Task: estimate the PBEsol result for ordered AlSe0.25S0.75 (Pm).
Answer: cell volume per atom 23.5 A^3/atom

Q: What does PET-OMAD-S (machine-learned potential) give for YSc6InN8 (Cmmm) (biaxial ε∥ = +3%, (001) plane)?
A: The cell volume per atom is 12.3 A^3/atom.

Q: What does SevenNet-l3i5 (machine-learned potential) give for RuCoSi4 (R-3m)?
A: The cell volume per atom is 13.9 A^3/atom.

Q: What does PBEsol give for beta-Ti3Au (Pm-3n)?
A: The cell volume per atom is 16.1 A^3/atom.
Experimentally, it has a volume of 16.54 Å³/atom (diffraction).

Q: What does PBE give for HfNbGe2O8 (I-4m2)?
A: The cell volume per atom is 11.9 A^3/atom.

Q: What does PBEsol give for lanthana (Pbcn)?
A: The cell volume per atom is 16.8 A^3/atom.
Measurements on La2O3 (Ia-3) find a volume of 18.62 Å³/atom (diffraction).

Task: estimate the PET-OMat-S (machine-learned potential) result for TaNb5N6 (R32).
Answer: cell volume per atom 11.1 A^3/atom

Task: estimate the r2SCAN result for NaLaTi2O6 (Cmmm).
Answer: cell volume per atom 11.6 A^3/atom

Task: estimate the PBEsol result for Sc2Al3B3N8 (Pm) (at 2 GPa).
Answer: cell volume per atom 9.3 A^3/atom

Task: estimate the PBEsol result for BaIn2Si2 (P4mm).
Answer: cell volume per atom 30.9 A^3/atom

Task: estimate the MACE-MPA-0 (machine-learned potential) result for LiGdOS (P4/nmm) (biaxial ε∥ = -1%, (001) plane).
Answer: cell volume per atom 16.2 A^3/atom

Q: What does PET-OMAD-S (machine-learned potential) give for GeSi3C3Sn (C2) (biaxial ε∥ = +1.5%, (001) plane)?
A: The cell volume per atom is 14.0 A^3/atom.

Task: estimate the PBE result for Ga2InAs2Sb (Cm).
Answer: cell volume per atom 27.7 A^3/atom

Task: estimate the PBE result for NiAs2O6 (P-31m).
Answer: cell volume per atom 10.1 A^3/atom

Q: What does PBE give for ordered Al0.5Ga0.5N (P3m1)?
A: The cell volume per atom is 11.2 A^3/atom.

Q: What does PET-OMat-S (machine-learned potential) give for Ag2Ni3Sn2 (C2/m) (-0.75% uniaxial strain along [010])?
A: The cell volume per atom is 17.5 A^3/atom.

Q: What does r2SCAN give for TaVC2 (P-6)?
A: The cell volume per atom is 10.7 A^3/atom.

Q: What does PBEsol give for WC-type molybdenum phosphide (at p = 5 GPa)?
A: The cell volume per atom is 13.9 A^3/atom.
As measured, MoP (P-6m2) at ambient pressure has a volume of 14.35 Å³/atom (diffraction).

Task: estimate the MACE-MPA-0 (machine-learned potential) result for Sn2CGe (P63mc) (biaxial ε∥ = +1%, (0001) plane).
Answer: cell volume per atom 22.4 A^3/atom

Task: estimate the GFN1-xTB (tight binding) result for alpha-Ga4GeO8 (C2/m) (at 12 GPa).
Answer: cell volume per atom 10.5 A^3/atom
Measurements on Ga4GeO8 (C2/m) at ambient pressure find a volume of 10.84 Å³/atom (diffraction).

Task: estimate the PBE result for TiO2 (Pnma).
Answer: cell volume per atom 17.1 A^3/atom
In the lab, TiO2 (P42/mnm) shows a volume of 10.40 Å³/atom (diffraction).

Q: What does r2SCAN+D3(BJ) give for InB5N6 (P-62m)?
A: The cell volume per atom is 10.3 A^3/atom.

Task: estimate the rSCAN result for alpha-Sn (Fd-3m).
Answer: cell volume per atom 35.5 A^3/atom
Experiment gives it a volume of 34.19 Å³/atom (diffraction).

Q: What does LDA give for AuSn4 (Ccce)?
A: The cell volume per atom is 24.2 A^3/atom.
In experiments on AuSn4 (Aea2), the volume is 24.84 Å³/atom (diffraction).

Task: estimate the PET-OMat-S (machine-learned potential) result for CsCl-type PdLi (Pm-3m).
Answer: cell volume per atom 13.4 A^3/atom
Measurements on PdLi (Pm-3m) find a volume of 13.31 Å³/atom (diffraction).

Task: estimate the PET-OMat-S (machine-learned potential) result for La2FeAlO6 (R-3) (+1.2% [1-100] uniaxial strain).
Answer: cell volume per atom 11.8 A^3/atom

Q: What does PBEsol give for MgNiFe4O8 (R3m) (biaxial ε∥ = -1.6%, (0001) plane) (remark: not the ground state; doubtful: the cells may be in different spin or electronic states, so their differences needn't come from the stated change)?
A: The cell volume per atom is 9.4 A^3/atom.

Q: What does GFN1-xTB (tight binding) give for AlB5N5P (Amm2)?
A: The cell volume per atom is 10.9 A^3/atom.

Q: What does SevenNet-0 (machine-learned potential) give for beta-Mn2V2O7 (C2/m) (-1.5% uniaxial strain along [100])?
A: The cell volume per atom is 13.4 A^3/atom.
In the lab, unstrained Mn2V2O7 (C2/m) shows a volume of 12.85 Å³/atom (diffraction).

Task: estimate the PET-OMat-S+D3(BJ) (machine-learned potential) result for hexagonal zinc telluride (P63mc).
Answer: cell volume per atom 28.2 A^3/atom
Experiment gives it a volume of 27.59 Å³/atom (diffraction).

Q: What does PET-OMAD-S (machine-learned potential) give for magnesium dichloride (Pnnm)?
A: The cell volume per atom is 21.4 A^3/atom.
As measured, MgCl2 (P-3m1) has a volume of 22.68 Å³/atom (diffraction).

Q: What does PBE give for TaNb2C3 (P-3m1)?
A: The cell volume per atom is 11.2 A^3/atom.